Compound & Symmetry & Case & Method & Remark & Result & observed \\
\hline
niobium telluride (Nb$_{2}$Te) & #129 & I$_{\mathrm{Te}}$, on 1 of 8 sublattice sites & rVV10 & - & density of states within about 0.4 eV of the Fermi level 0.739 states/eV per atom & - \\
niobium gold carbide (Nb$_{2}$AuC) & #194 & - & LDA & - & density of states within about 0.4 eV of the Fermi level 0.562 states/eV per atom & - \\
EuFe2Si2 & I4/mmm & Mn substituting for Fe, 1 in 10 & PBEsol & - & lattice constant a 3.929 Å; lattice constant c 9.794 Å; mean distance from the doped site to its 4 nearest neighbours 2.320 Å; change in volume per atom 0.485 % & - \\
Pt$_{3}$AgCu$_{8}$ intermetallic & #47 & Fe$_{\mathrm{Pt}}$ (next to 12 Cu), on 1 of 12 sublattice sites & r2SCAN & - & lattice constant a 3.624 Å; lattice constant b 3.778 Å; lattice constant c 11.32 Å; mean distance from the doped site to its 12 nearest neighbours 2.583 Å; change in volume per atom -0.359 % & - \\
GaB3N4 & P-43m & - & RPA@r²SCAN & - & energy of formation -0.78 eV/atom & - \\
hcp Ni & - & - & EAM (force field) & - & volume 10.7 Å³/atom & Ni (Fm-3m): volume 10.94 Å³/atom (diffraction) \\
MgHfFe$_{4}$ intermetallic & #216 & Sc$_{\mathrm{Hf}}$, on 1 of 4 sublattice sites & r2SCAN & - & lattice constant a 7.000 Å; mean distance from the doped site to its 16 nearest neighbours 2.945 Å; change in volume per atom 0.842 % & - \\
Ge$_{7}$Si$_{5}$ & #6 & neutral V$_{\mathrm{Ge}}$ (site 1 of 7), germanium-rich, 24 atoms/cell & MS2 & doubtful: it includes the strain energy of another functional's geometry & defect formation energy 3.20 eV & - \\
TiIr$_{2}$Ga intermetallic & #123 & Al$_{\mathrm{Ga}}$, on 1 of 8 sublattice sites & optB88-vdW & - & density of states within about 0.4 eV of the Fermi level 0.566 states/eV per atom & - \\
Pd9GaSn2 & I4mm & neutral Pd vacancy (site 4 of 6), 24-atom cell, from the pure elements & MACE-MPA-0 (machine-learned potential) & - & defect formation energy 1.01 eV & - \\
AsSe2 & C2 & sheet, 2 layers & r²SCAN+D3(BJ) & - & computed smallest direct gap 1.787 eV & - \\
HfGeTe & #129 & (100) slab, 9.6 Å thick film & HSE06 & doubtful: it includes the strain energy of another functional's geometry & surface energy 1.27 J/m2 & - \\
LaPt intermetallic & #225 & (110) slab, 8.4 Å thick film & HSE06 & doubtful: it includes the strain energy of another functional's geometry & surface energy 0.99 J/m2 & - \\
magnesium cadmium mercury selenide (Mg$_{2}$CdHgSe$_{4}$) & #156 & Li$_{\mathrm{Cd}}$, on 1 of 4 sublattice sites & PET-OMat-S (machine-learned potential) & - & substitution energy -0.47 eV & - \\
orthorhombic perovskite ScAlO$_{3}$ & - & - & RS-DDH & - & computed widest gap near the Fermi level 7.329 eV; computed gap between filled and empty levels 7.329 eV & - \\
CoNiCu$_{4}$ intermetallic & #156 & (11$\bar{2}$0) slab, 7.5 Å thick film & HSE06 & doubtful & work function 4.29 eV & - \\